Computed values

zirconium disulphide (ZrS2) (space group No. 87) / PBEsol (remark: without LO-TO splitting) / highest zone-center phonon frequency 391 cm-1; vs experiment: ZrS2 (1T trigonal, P-3m1): highest zone-centre phonon = 334 cm⁻¹ (300 K, micro-Raman spectroscopy)
Au4Mg3In5 (space group No. 215) / r2SCAN+rVV10 / volume 22.3 Å³/atom